[DFT-r2SCAN] Ca₂Ag₅Zn₅ in Pmmm, orthorhombic: optical dielectric constant (real part, 633 nm) = -15, absorptive part ε2 of the complex permittivity for 633 nm light = 8.5
[DFT-r2SCAN] Ba₂Sr₆RhPd in Fm3̄m, cubic: shortest Sr–Rh bond length = 3.00 Å, shortest Sr–Pd bond length = 3.10 Å, shortest Ba–Sr bond length = 4.32 Å
[DFT-r2SCAN] TiTc₄Al in Cmmm, orthorhombic: size of the Al NMR quadrupolar coupling CQ = 1.96 MHz, highest-frequency Al NQR line = 0.585 MHz
[DFT-r2SCAN] LaIrSi2 in Cmcm: plasma energy = 4.52 eV, RMS Fermi velocity = 5.72 ×10⁵ m/s, ρ·λ = 14.8 ×10⁻¹⁶ Ω m², smallest intraband plasma frequency = 2.27 eV, largest principal value of ωp = 5.64 eV, electrical resistivity times electron mean free path (ρ·λ) for transport along the best axis = 9.84 ×10⁻¹⁶ Ω m²
[r²SCAN + spin-orbit coupling] V₂FeRu₃ in P4/mmm, tetragonal: magnetic anisotropy energy density = -1.03 MJ/m³, magnetic anisotropy energy (MAE) = -0.51 meV per magnetic atom, magnetic polarization J (spin only) = 0.52 T
[DFT-r2SCAN] BaPt6B3 in P1: unscreened free-carrier plasma energy ħω_p = 3.17 eV, smallest eigenvalue of the unscreened plasma frequency tensor = 2.53 eV, solar absorptivity of the opaque material = 47 %, visible light transmittance of a 10 nm film = 27 %, spectral width of the hyperbolic regime = 0.00 eV, average imaginary part of the interband relative permittivity (800–2500 nm) = 31
[DFT-r2SCAN] LiEuLuS₃ in C2/m, monoclinic: number of electrons in occupied 3p states per S atom = 4.8, centre of gravity of the occupied S 3p states with respect to the Fermi energy = -4.07 eV
[DFT-HSE06] Tl₂NiBr₅ in I4mm, tetragonal: theoretical energy band gap = 0.49 eV
[DFT-r2SCAN] K₂Cu₃PdF₁₂ in C2, monoclinic: convex hull distance ΔE_hull = 30 meV per atom, cohesive energy = 3.61 eV/atom, ρ = 3.64 g/cm³
[DFT-r2SCAN] Ti₂Nb₂Ir in I4/mmm, tetragonal: formation enthalpy = -0.43 eV/atom
[r²SCAN+rVV10] AgCuBr₄ in C2/c, monoclinic: magnetic moment per atom = 0.00 μ_B/atom
[DFT-r2SCAN] Rb₂Rh(IO₃)₆ in R3̄, rhombohedral: theoretical energy band gap = 0.47 eV
[DFT-r2SCAN] CaScZn4 in F-43m: average Bader volume of Ca = 13.5 Å³, average Bader volume of Sc = 13.7 Å³, average Bader volume of Zn = 20.0 Å³
[DFT-r2SCAN] EuPb₃ in Pm3̄m, cubic: mean atomic volume = 30.0 Å³ per atom; vs expt.: volume 29.74 Å³/atom (diffraction)
[r²SCAN shifted to the HSE06 gap] SrYAlS₄ in P2₁/m, monoclinic: long-wavelength index of refraction = 2.24, clamped-ion dielectric permittivity ε(∞) = 5.03, index of refraction at 589 nm = 2.34, birefringence in the long-wavelength limit = 0.060, double refraction for 589 nm light = 0.058, Abbe value = 18
[DFT-r2SCAN] Ba₆Ru₃O₁₄ in P3, trigonal: fractional change in magnetic moment per fractional change in volume = 0.03, bulk modulus under hydrostatic loading = 36.4 GPa